Computed values

| formula | space group | system | method | remark | result | experimental value |
|---|---|---|---|---|---|---|
| TaV5 | P-3m1 | - | PET-OMat-S (machine-learned potential) | - | lowest optical-branch frequency at the BZ center (negative for an imaginary mode) 120.1 cm-1 | - |
| CuAu-type InCuS2 | - | - | r2SCAN | - | V/N 21.2 Å³/atom | InCuS2 (I-42d): volume 21.04 Å³/atom (diffraction) |
| Cd2Au2La | #139 | - | HSE06 | without LO-TO splitting | maximum zone-center phonon frequency (no LO-TO splitting) 139 cm-1 | - |
| Mo2CoNi2Si4 | P3m1 | - | r2SCAN | - | unit-cell edge length a 3.695 Å; c lattice constant 10.54 Å; D_calc 6.404 g/cm^3; average distance from each atom to its closest neighbor 2.332 Å | - |
| La2Na2NCl5 | #139 | - | PET-OMat-S+D3(BJ) (machine-learned potential) | - | V/N 27.1 Å³/atom | - |
| CoFeTiSi | #216 | - | PBEsol | - | density of states within about 0.4 eV of the Fermi energy 0.583 states/eV per atom; electron spin polarization in an energy window around E_F 57.28 %; largest on-site spin moment 0.607 μB | - |
| Ni2ZrTi | C2/m | - | LDA | - | density of states within about 0.2 eV of the Fermi energy 0.670 states/eV per atom | - |
| Mg4SSe3 | Amm2 | - | HSE06 | - | calculated minimum vertical band gap 3.667 eV; harmonic mean of the directional hole effective masses 0.570 mₑ | - |
| MgZn2HgSe4 | Fmm2 | - | r2SCAN | - | V/N 25.2 Å³/atom | - |
| Si2C3 | Imma | - | r2SCAN+D3(BJ) | - | V/N 11.0 Å³/atom | - |
| PbTiSr2O6 | #148 | - | PBEsol | - | E_form -2.49 eV atom⁻¹ | - |
| MoSe2 | C2/m | on the lattice of MoTe2 | r2SCAN+rVV10 | - | average distance from each atom to its closest neighbor 2.565 Å; ⟨d⟩ from the Se site to its 3 NNs 2.611 Å | - |
| InNi4Pd | #187 | - | SevenNet-l3i5 (machine-learned potential) | - | stiffness matrix element C11 142.8 GPa; stiffness matrix element C12 194.6 GPa; stiffness matrix element C13 59.51 GPa; stiffness matrix element C33 267.8 GPa; stiffness matrix element C44 4.42 GPa | - |
| Ba4AsTe2I | #139 | - | LAK | - | harmonic mean of the directional hole effective masses 0.612 mₑ | - |
| cinnabar CdTe | P3121 | - | PBEsol | - | absorption edge at α = 10 μm⁻¹ 2.090 eV; optical reflectivity at a wavelength of 589 nm 42.92 %; RI at 589 nm 4.745; RI at 193 nm 1.080; k at 193 nm 1.969 | CdTe (F-43m): refractive index 2.67 (below the gap) |
| Sn2WS4Se2 | #1 | atomic ordering with Cm symmetry | r2SCAN+rVV10 | - | D_calc 5.602 g/cm^3; average distance from each atom to its closest neighbor 2.486 Å | - |
| Ba2HgSbBi | Cmc21 | - | PBEsol | - | V/N 37.2 Å³/atom | - |
| Zr7Mo | P4/mmm | - | HSE06 | - | density of states within about 0.2 eV of the Fermi energy 1.252 states/eV per atom | - |
| RuTiZrBa3O9 | #38 | same cell size and shape as Sr3ZrTiRuO9 | PBEsol+DMFT | - | max. long-lived d moment (PM state) 1.424 μB; largest unscreened (instantaneous) d-shell local moment 1.926 μB; quasiparticle mass enhancement 1/Z 3.338 | - |
| Ti2SSe3 | Cm | - | rVV10 | - | D_calc 4.572 g/cm^3; average distance from each atom to its closest neighbor 2.554 Å | - |
| Sc3LuC3 | #9 | - | r2SCAN | - | V/N 13.9 Å³/atom | - |
| CdCaO2 | #123 | - | RPA@r2SCAN | - | E_form -2.27 eV atom⁻¹ | - |
| AlCu3Ag4 | #139 | under uniaxial strain of +1.2% in the [001] direction | SevenNet-0 (machine-learned potential) | - | V/N 15.4 Å³/atom | - |
| Ga5Cu3Ru | #119 | same cell size and shape as RuCu3Al5 | r2SCAN | - | average distance from each atom to its closest neighbor 2.414 Å; average distance from the Ga site to the atoms in its nearest-neighbour shell 2.681 Å | - |